DFT results

With r²SCAN, we obtain for the (001) surface of rock-salt RbF (Fm-3m) (11.5 Å film) a conduction band minimum below the vacuum level of 0.4 eV.
Calculations on a (010)-oriented Li₂GaAlO₄ surface (C2/m) (film thickness 4.3 Å) with PBE yield an average nearest-neighbor distance of 1.877 Å, a height difference between the highest and lowest nuclei in the film of 2.963 Å and a minimum nearest-neighbour distance of 1.748 Å.
Calculations on SiGe (P6̄m2) with SCAN yield a V/N of 21 Å3/atom.
Calculations on TaNb₃Se₁₆I₂ (I222) with MACE-MPA-0 (machine-learned potential) yield a V/N of 29 Å3/atom.
Calculations on a free-standing 2D crystal of Cd₂SbPO₆ with PBEsol yield an average nearest-neighbor distance of 1.856 Å, a geometric thickness (center to center of the outermost atoms) of 2.906 Å, a cell parameter a of 5.436 Å and a mean nearest-neighbour (NN) distance of phosphorus for a coordination number of 3 of 1.561 Å.
With PET-OMat-S (machine-learned potential), we obtain for HfTiNb2Ge8 (C222) a V/N of 17 Å3/atom.
With PET-MAD-S 1.6 (machine-learned potential), we obtain for Li2ZnGe (F-43m) a V/N of 14 Å3/atom. As measured, it has a volume of 14.28 Å³/atom (diffraction).
With PBEsol, we obtain for ScInGa₂O₆ (P3̄m1) a cell parameter a of 3.308 Å, a cell parameter along the c axis of 11.86 Å, a density of 5.839 g/cm3, an average nearest-neighbor distance of 1.978 Å and a minimum nearest-neighbour distance of 1.910 Å.
With PBEsol, we obtain for W₂MoSi₆ (Fmmm) an electronic density of states near the Fermi level (within about 0.4 eV) of 0.128 states/eV per atom.
Calculations on In₂GaAlSb₄ (P1) with r²SCAN yield a cell parameter a of 4.491 Å, a cell length b of 7.768 Å and a cell parameter along the c axis of 7.787 Å.
Calculations on a (010)-oriented MgCdZn₂O₄ surface (Cm) (film thickness 6.7 Å) with PBE+D3(BJ) yield a conduction band minimum below the vacuum level of 4.3 eV.
With MACE-MPA-0 (machine-learned potential), we obtain for Ta₂Nb₂CN₂ (F222) a V/N of 12 Å3/atom.
With rev-vdW-DF2, we obtain for a free-standing 2D crystal of 2H-MoTe₂ (P6₃/mmc) (2 layers thick) an effective mass of electrons of 0.54 m_0.
Calculations on a thin film exposing the (101̄0) face of ZnS (thickness ~13 Å, Te replacing the outermost S atoms) with HSE06@PBE yield an ionization energy of 4.9 eV.
With PET-MAD-S 1.6 (machine-learned potential), we obtain for SiO2 (Pna21) a V/N of 15 Å3/atom. Measurements on SiO2 (P3121) find a volume of 12.62 Å³/atom (diffraction).
Calculations on a free-standing 2D crystal of CNH₆F (R3m) (3 layers thick) with PBEsol+D3(BJ) yield a cleaving energy of 0.7 J/m^2.